Simulation summary

When Sn2WMoSe8 (Imm2, orthorhombic) (-2.4% strain applied along the [001] axis) is calculated with SCAN, the average DOS within approximately ±0.4 eV of the Fermi level is 0.214 states/eV per atom.

When ordered Ge0.5Si0.5O2 (C2, monoclinic) (+1.5% strain applied along the [001] axis) is calculated with rigid-ion Morse (force field), the cell volume per atom is 19 A^3/atom.

We ran PBEsol on LiCuIn2Se4 (I-4) and found that its cell volume per atom is 25 A^3/atom.

In the lab, Na (Im-3m) shows a plasma energy of 5.7 eV (Drude fit to optical data). We ran PW91 on body-centered cubic sodium and found that its average DOS within approximately ±0.2 eV of the Fermi level is 0.438 states/eV per atom, its Fermi velocity averaged over the Fermi surface is 11.19 10⁵ m/s, its direction-averaged ωp is 6.173 eV and its orientation-averaged ρλ product is 14.07 10⁻¹⁶ Ω m².

Experimentally, SiC (P63mc) has an electronic permittivity of 6.7 (6H, 300 K), a refractive index of 2.67 (α, 6H) and a size of the birefringence of 0.043 (6-layer polytype, at 589 nm, Thibault's sodium-light value). When 6H-silicon carbide (P63mc, hexagonal) is calculated with PBE, the lowest zone-centre optic mode frequency (negative when imaginary) is 140.5 1/cm, the average high-frequency dielectric constant is 7.111, the static refractive index n(0) averaged over directions is 2.667 and the birefringence (ne − no) is 0.045.

When Si4GeC2Sn (Pm, monoclinic) ((100) biaxial strain, ε = +4.5%) is calculated with PBE, the average DOS within approximately ±0.2 eV of the Fermi level is 0.231 states/eV per atom.

We ran HSE06 on Li3CuF6 (P21/c, monoclinic) and found that its calculated band gap is 3.7 eV.

When In2Ga2AsSb3 (Imm2, orthorhombic) (under an applied pressure of 0.5 GPa) is calculated with PBEsol+D3(BJ), the average DOS within approximately ±0.2 eV of the Fermi level is 0.484 states/eV per atom.

We ran EAM (force field) on Ti2AgCu (P4mm) (remark: doubtful: it relaxed to a cell whose proportions differ from the given one's by over 8%; without LO-TO splitting) and found that its ω_max(Γ) is 264 1/cm.

We ran PBE on KO3Br (R3m, rhombohedral) ((0001) biaxial strain, ε = -2%) and found that its average electron effective mass is 0.92 m_0.

When InAlS3 (R-3c) is calculated with PBE, the hole effective mass mh* harmonically averaged over directions is 0.288 m_0.

We ran PBE+D3(BJ) on Sb2Se2Te (R-3m, rhombohedral) and found that its lowest zone-centre optic mode frequency (negative when imaginary) is 58.11 1/cm.

When CdZn2Te3 (P63mc) is calculated with PBE+D3(BJ), the formation enthalpy is -0.3 eV per atom.

When Pb2AlTaO6 (P4/mmm) is calculated with PBEsol, the cell volume per atom is 12 A^3/atom.

We ran PBEsol on ZrPb (Pm-3m, cubic) (in the LiPb lattice) and found that its nearest-neighbor distance averaged over all atoms is 3.040 Å and its average Zr-site bond length (8 nearest neighbors) is 3.040 Å.

We ran r2SCAN on B2 ScRu (Pm-3m, cubic) (remark: without LO-TO splitting) and found that its ω_max(Γ) is 213 1/cm.

We ran PET-OMAD-S+D3(BJ) (machine-learned potential) on Cd2AsCl (P3m1, trigonal) ((0001) biaxial strain, ε = -2.4%) (remark: without LO-TO splitting) and found that its ω_max(Γ) is 252 1/cm.

We ran PBE+D3(BJ) on AlBN2 (P-6m2) and found that its lowest zone-centre optic mode frequency (negative when imaginary) is -48.62 1/cm.

When Dion–Jacobson layered perovskite CsLaNb2O7 (under uniaxial strain of +2% in the [100] direction, other dimensions fixed) is calculated with r2SCAN, the average electron effective mass is 0.55 m_0.

We ran SevenNet-0 (machine-learned potential) on ordered In0.5Al1.5O3 (Cm, monoclinic) and found that its bulk modulus K is 154 GPa.

When PrAu2Cd (Fm-3m, cubic) ((001) biaxial strain, ε = +0.75%) is calculated with PBEsol (remark: not the ground state), the total magnetic moment per atom is 0.6 Bohr magnetons per atom.

We ran HSE06 on CdHgSSe (P3m1, trigonal) and found that its calculated minimum direct energy gap is 0.505 eV.

When AuScZn2 (Fm-3m) (on the lattice of AuAgZn2) is calculated with PBEsol, the average DOS within approximately ±0.2 eV of the Fermi level is 0.292 states/eV per atom and the Fermi velocity averaged over the Fermi surface is 6.614 10⁵ m/s.

When RuIrAgCu (P3m1, trigonal) is calculated with r2SCAN (remark: doubtful: it includes the strain energy of another functional's geometry), the formation enthalpy is 0.2 eV per atom.

We ran PBEsol on ordered PtGe0.5Si0.5 (Pm, monoclinic) (under an applied pressure of 6 GPa) and found that its largest Pt–ligand distance in the first coordination shell is 3.023 Å and its relative volume change is -3.042 %.

When θ-tantalum nitride ((0001) biaxial strain, ε = -2.4%) is calculated with PBEsol, the lowest zone-centre optic mode frequency (negative when imaginary) is 558.1 1/cm.

We ran rev-vdW-DF2 on filled skutterudite LaRu4P12 (under uniaxial strain of +1% in the [001] direction, other dimensions fixed) and found that its average DOS within approximately ±0.4 eV of the Fermi level is 0.215 states/eV per atom.

In the lab, SrSe (Fm-3m) shows a volume of 30.23 Å³/atom (diffraction). We ran PET-MAD-S 1.6+D3(BJ) (machine-learned potential) on rock-salt SrSe (Fm-3m) and found that its cell volume per atom is 30 A^3/atom.

When NbZrO4 (P-4m2, tetragonal) ((001) biaxial strain, ε = +1.2%) is calculated with r2SCAN (remark: doubtful: the average over energy may be far from the value at the Fermi level itself, and can even change the other way), the average DOS within approximately ±0.2 eV of the Fermi level is 0.641 states/eV per atom.

When HfAgGa2 (P4/mmm, tetragonal) ((001) biaxial strain, ε = +1.5%) is calculated with PBE, the average DOS within approximately ±0.2 eV of the Fermi level is 0.341 states/eV per atom, the Fermi velocity averaged over the Fermi surface is 6.843 10⁵ m/s, the ΔE vs. the undeformed cell is 3.668 meV/atom and the average in-plane stress (tensile positive) is 2.119 GPa.

We ran PBEsol on a nanosheet of WSSe (under an in-plane biaxial strain of -0.5%) and found that its E_vac − E_CBM is 3.6 eV.

When KCuBrI (R3m) (at 1.5 GPa) is calculated with GLLB-SC (remark: doubtful), the hole effective mass mh* harmonically averaged over directions is 0.708 m_0.